Crystal & Symmetry & System & Method & Remark & Result & experiment \\
\hline
C4H10N2O4 & P212121 & at p = 4 GPa & DD-r²SCANH & - & calculated smallest direct gap 8.968 eV & C4H10N2O4 (P212121) at ambient pressure: optical gap = 5.1 eV (single crystal, UV-vis absorbance and diffuse reflectance edge) \\
FeLuNSe & P4/mmm & - & LDA+U & not the ground state & calculated bandgap energy 0.00 eV & - \\
CoTaSc2 & Imm2 & - & PET-OMat-S (machine-learned potential) & - & minimum optical phonon frequency ω_min at the Γ point (imaginary modes negative) 77.48 1/cm & - \\
CsMnVCl6 & P312 & - & GGA-PBEsol & - & a-axis lattice constant 6.316 angstrom; unit-cell parameter c 7.726 angstrom; density 2.809 g/cm^3; average nearest-neighbor distance 2.498 angstrom & - \\
Ni5Zn & Cmmm & - & r²SCAN & doubtful & V/N 10.8 Å³ per atom & - \\
Al5Cu2Ta & I4/mmm & at p = 6 GPa & PET-OMAD-S (machine-learned potential) & - & K_0 148 GPa & - \\
Al2CoRh2 & I4/mmm & - & r²SCAN & - & net magnetic moment μ 0.56 Bohr magnetons per atom & - \\
Ca4N2HBr & R-3m & - & GGA-PBEsol & - & K_0 58 GPa & - \\